Simulation summary

Crystal & Space group & System & Theory & Remark & Highest zone-center phonon [cm-1] & experiment \\
\hline
Sn$_{3}$Ge$_{3}$N$_{8}$ & R3 & - & PET-OMat-S (machine-learned potential) & without LO-TO splitting & 780 & - \\
Ta2O5 & P21/m & - & CHGNet 0.3.0+D3(BJ) (machine-learned potential) & without LO-TO splitting & 912 & - \\
SiGe$_{5}$ & I$\bar{4}$m2 & under 4.5 GPa & r2SCAN & without LO-TO splitting & 424 & - \\
InCl (indium monochloride) & Cmcm & - & MACE-MPA-0 (machine-learned potential) & without LO-TO splitting & 113 & - \\
As$_{2}$Te$_{2}$Se & R3m & - & PBE+D3(BJ) & without LO-TO splitting & 209 & - \\
HfNbCN & P4/mmm & +0.5% biaxial strain in the (001) plane & PBEsol & without LO-TO splitting & 606 & - \\
SnSrTi2O6 & P4/mmm & - & PBEsol & without LO-TO splitting & 793 & - \\
MgAgZn2 & Fm-3m & - & PET-MAD-S 1.6 (machine-learned potential) & without LO-TO splitting & 250 & - \\
HfCrFe$_{2}$ & P4/mmm & - & PET-MAD-S 1.6 (machine-learned potential) & without LO-TO splitting & 290 & - \\
Cs2CuInBr6 & I4/mmm & - & MACE-MPA-0 (machine-learned potential) & without LO-TO splitting & 255 & - \\
GeSi$_{2}$ & Imma & under 1.5 GPa & LDA & without LO-TO splitting & 515 & - \\
Cd$_{3}$SeTe$_{2}$ & P3m1 & - & PBE+D3 & without LO-TO splitting & 183 & - \\
CaSrTi$_{2}$O$_{6}$ & Amm2 & - & PBEsol & without LO-TO splitting & 778 & - \\
PbBr2 & Cmce & +3% biaxial strain in the (001) plane & r2SCAN+rVV10 & without LO-TO splitting & 137 & - \\
Ge2SSe3 & C2 & +0.8% uniaxial strain along [001] & PBE & without LO-TO splitting & 346 & - \\
wurtzite boron nitride & - & - & LDA & without LO-TO splitting & 1135 & BN (hexagonal, AA' stacking, P63/mmc): highest zone-centre phonon 1366 cm⁻¹ (Raman spectroscopy) \\
Cs$_{2}$TiF$_{6}$ (cesium hexafluorotitanate(IV)) & P$\bar{3}$m1 & (0001)-plane biaxial strain: +0.75% & PBEsol & without LO-TO splitting & 576 & - \\
Y$_{6}$ScGaN$_{8}$ & C2/m & - & PET-OMAD-S (machine-learned potential) & without LO-TO splitting & 588 & - \\
Ag$_{2}$PbSi & P6$_{3}$/mmc & - & MACE-MPA-0 (machine-learned potential) & without LO-TO splitting & 169 & - \\
rocksalt vanadium(IV) carbide & - & - & LDA & without LO-TO splitting & 586 & - \\
RbCdSb & P4/nmm & (001)-plane biaxial strain: +1.2% & PET-OMAD-S+D3(BJ) (machine-learned potential) & without LO-TO splitting & 145 & - \\
rocksalt hafnium(III) nitride & Fm$\bar{3}$m & - & PBE & without LO-TO splitting & 486 & - \\
Ga$_{3}$Al$_{3}$As$_{5}$Sb & P3m1 & - & SevenNet-l3i5 (machine-learned potential) & without LO-TO splitting & 354 & - \\
SnZnO$_{2}$ & P3m1 & - & SevenNet-l3i5 (machine-learned potential) & without LO-TO splitting & 515 & - \\
In$_{2}$AsSb & P$\bar{4}$m2 & - & SevenNet-l3i5 (machine-learned potential) & without LO-TO splitting & 189 & - \\
anti-CdI2-type ditantalum carbide & - & (0001)-plane biaxial strain: -1% & PBEsol & without LO-TO splitting & 680 & - \\
MgGePBi & R3m & - & PET-OMAD-S (machine-learned potential) & without LO-TO splitting & 393 & - \\
Hf$_{2}$Se$_{3}$S$_{3}$ & - & nanosheet & PBE & without LO-TO splitting & 512 & - \\
W$_{3}$Nb$_{3}$PtAg & Pmmm & - & PBEsol & without LO-TO splitting & 237 & - \\
A-lanthanum(III) oxide & - & -2.4% (0001) biaxial strain, out-of-plane dimension fixed & PET-OMat-S+D3(BJ) (machine-learned potential) & without LO-TO splitting & 457 & unstrained La2O3 (P-3m1): highest zone-centre phonon 408 cm⁻¹ (single crystal, Raman spectroscopy) \\
NbWVSi$_{6}$ & Fmm2 & - & MACE-MPA-0 (machine-learned potential) & without LO-TO splitting & 401 & - \\
PbSnO$_{2}$ & P4mm & (001)-plane biaxial strain: +1.2% & rev-vdW-DF2 & without LO-TO splitting & 405 & - \\